First-principles data

## Rb$_{2}$KTlI$_{4}$ in #10, +1.2% uniaxial strain parallel to [100]
DD-r2SCANH results
calculated band gap: 5.59 eV

## Sb$_{2}$SnSe$_{5}$ in #1, (001) plane strained biaxially by -2.4%, remaining dimensions unchanged
rev-vdW-DF2 results
calculated band gap: 1.12 eV

## Sr2MgAl in P4mm
r2SCAN-L results
calculated band gap: 0.00 eV

## Ga7P5As2 in R3m
HSE03 results
calculated band gap: 1.75 eV

## InB$_{2}$N$_{2}$P in #119
PBE0 results
calculated band gap: 1.72 eV

## NiP$_{2}$ in #58
hybrid DFT (HSE06) results
calculated band gap: 0.00 eV
expt.: NiP2 (monoclinic, C2/c): band gap 0.5 eV (polycrystal, thermal gap extrapolated to 0 K, resistivity vs temperature)

## K$_{2}$NaLiSSe in #25, -1% equibiaxial strain in (100)
hybrid DFT (HSE06) results
calculated band gap: 3.52 eV

## elpasolite Cs$_{2}$NaYCl$_{6}$
hybrid DFT (HSE06) results
calculated band gap: 6.60 eV

## Zr$_{3}$Zn in #47
DFT (PBEsol) results
calculated band gap: 0.00 eV

## CaZrN2 in R-3m, +1% biaxial strain in the (0001) plane
HSEsol results
calculated band gap: 1.38 eV

## ZnTe in F-43m, +3% shear strain between [001] and [110]
optB88-vdW results
calculated band gap: 0.86 eV
expt.: unstrained ZnTe (F-43m): band gap 2.39 eV (2 K)

## AgAl$_{3}$ in #47
optB88-vdW results
calculated band gap: 0.00 eV

## YSnN2 in R-3m
hybrid DFT (HSE06) results
calculated band gap: 0.00 eV

## BeHgS$_{2}$ in #8, +1.5% equibiaxial strain in (001)
hybrid DFT (HSE06) results
calculated band gap: 2.09 eV

## Cs$_{3}$KSe$_{2}$ in #115, lattice parameters set to Cs$_{3}$KS$_{2}$ values
PBEsol+SOC results
calculated band gap: 1.77 eV

## Sc$_{2}$Co$_{3}$Ga in #166, at 10 GPa
HSE03 results
calculated band gap: 0.00 eV